First-principles data

Calculations on GaAg2BO4 (I-4, no. 82) (+0.75% biaxial strain parallel to (001)) with HSE06 yield an a-axis lattice constant of 4.931 Å, a lattice constant c of 7.458 Å, a mass density of 6.597 g/cm³, an average distance from each atom to its closest neighbor of 1.763 Å, a shortest Ag nearest-neighbour distance of 2.363 Å and a distance from silver to the furthest atom in its first coordination sphere of 2.465 Å.
Calculations on CoLaP (I41md, no. 109) (-0.8% biaxial strain parallel to (001)) with r2SCAN yield an a-axis lattice constant of 4.043 Å, a lattice constant c of 13.69 Å, a mass density of 6.793 g/cm³, an average distance from each atom to its closest neighbor of 2.533 Å, a shortest Co nearest-neighbour distance of 2.308 Å and a distance from cobalt to the furthest atom in its first coordination sphere of 2.309 Å.
Calculations on MnSr2O3 (Immm, no. 71) with r2SCAN yield an a-axis lattice constant of 3.579 Å, a unit-cell parameter b of 3.892 Å, a lattice constant c of 12.68 Å, a mass density of 5.231 g/cm³ and an average distance from each atom to its closest neighbor of 2.139 Å.
Calculations on PdY (Cmcm, no. 63) with r2SCAN yield an a-axis lattice constant of 3.749 Å, a unit-cell parameter b of 10.49 Å, a lattice constant c of 4.545 Å, a mass density of 7.261 g/cm³ and an average distance from each atom to its closest neighbor of 2.901 Å.
With r2SCAN, we obtain for barium tellurite (P21/m, no. 11) (remark: doubtful: two programs disagree under PBEsol) an a-axis lattice constant of 4.623 Å and an average Te-site bond length (3 nearest neighbors) of 1.871 Å. As measured, BaTeO3 (P21/m) has a = 4.633, b = 5.943, c = 7.104 Å (X-ray diffraction, on the paper's own axes).
Calculations on ditantalum silicide (I4/mcm, no. 140) with r2SCAN yield an a-axis lattice constant of 6.172 Å, a lattice constant c of 5.044 Å, a mass density of 13.48 g/cm³, an average distance from each atom to its closest neighbor of 2.595 Å, a shortest Ta nearest-neighbour distance of 2.631 Å and a distance from tantalum to the furthest atom in its first coordination sphere of 3.265 Å. When Ta2Si (I4/mcm) is measured, a = 6.157 Å (tetragonal) and the density is 13.54 g/cm³ (tetragonal, X-ray density).
Calculations on InCoIrHf (Imm2, no. 44) with r2SCAN yield an a-axis lattice constant of 4.515 Å, a unit-cell parameter b of 4.516 Å, a lattice constant c of 6.387 Å, a mass density of 13.88 g/cm³, an average distance from each atom to its closest neighbor of 2.765 Å and an average nearest-neighbor distance around Hf (CN = 8) of 2.766 Å.
Calculations on ordered Mg0.5Zn0.5O (P4/nmm, no. 129) (at 2 GPa) with r2SCAN yield an a-axis lattice constant of 2.988 Å, a lattice constant c of 8.446 Å, a mass density of 5.360 g/cm³, an average distance from each atom to its closest neighbor of 2.093 Å, a shortest O nearest-neighbour distance of 2.086 Å and a distance from oxygen to the furthest atom in its first coordination sphere of 2.138 Å.
Calculations on CuScY (P4/nmm, no. 129) with r2SCAN yield an a-axis lattice constant of 4.494 Å, a lattice constant c of 6.737 Å, a mass density of 4.819 g/cm³ and an average distance from each atom to its closest neighbor of 2.694 Å.
With HSE06, we obtain for AlGa2As3 (P3m1, no. 156) an a-axis lattice constant of 4.008 Å, a lattice constant c of 19.79 Å, a mass density of 4.717 g/cm³ and an average distance from each atom to its closest neighbor of 2.458 Å.
With r2SCAN, we obtain for RbK2P (Fm-3m) an a-axis lattice constant of 7.991 Å, a mass density of 2.534 g/cm³ and an average distance from each atom to its closest neighbor of 3.460 Å.
With r2SCAN, we obtain for Zn2MgN2 (P-3m1, no. 164) (+1% biaxial strain parallel to (0001)) an a-axis lattice constant of 3.344 Å, a lattice constant c of 5.677 Å, a mass density of 5.529 g/cm³, an average distance from each atom to its closest neighbor of 2.097 Å, a shortest Zn nearest-neighbour distance of 2.034 Å and a distance from zinc to the furthest atom in its first coordination sphere of 2.034 Å.
Calculations on sphalerite zinc(II) selenide with PBEsol yield an a-axis lattice constant of 5.630 Å, a mass density of 5.372 g/cm³, an average distance from each atom to its closest neighbor of 2.438 Å and an average nearest-neighbor distance around Zn (CN = 4) of 2.438 Å. Measurements on it find a = 5.667 Å (cubic) and a density of 5.27 g/cm³ (300 K).
With r2SCAN+rVV10, we obtain for WMo2STe3Se2 (Cm) (+1.5% biaxial strain in the (001) plane) an a-axis lattice constant of 17.80 Å, a unit-cell parameter b of 3.446 Å, a lattice constant c of 7.144 Å, a mass density of 7.382 g/cm³, an average distance from each atom to its closest neighbor of 2.562 Å and a shortest Mo nearest-neighbour distance of 2.420 Å.
Calculations on AlP (P42/mnm) (+1.5% uniaxial strain along [001]) with r2SCAN yield an a-axis lattice constant of 6.603 Å, a lattice constant c of 3.951 Å, a mass density of 2.235 g/cm³, an average distance from each atom to its closest neighbor of 2.364 Å, a shortest P nearest-neighbour distance of 2.364 Å and a distance from phosphorus to the furthest atom in its first coordination sphere of 2.386 Å. Measurements on unstrained AlP (cubic, F-43m) find a density of 2.4 g/cm³ (300 K).
Calculations on NaCl-type indium(II) telluride with r2SCAN yield an a-axis lattice constant of 6.232 Å, a mass density of 6.654 g/cm³ and an average distance from each atom to its closest neighbor of 3.116 Å. Measurements on it find a = 6.154 Å (NaCl type, metastable, retained from high pressure, X-ray powder diffraction). Measurements on InTe (tetragonal, I4/mcm) find a density of 6.29 g/cm³.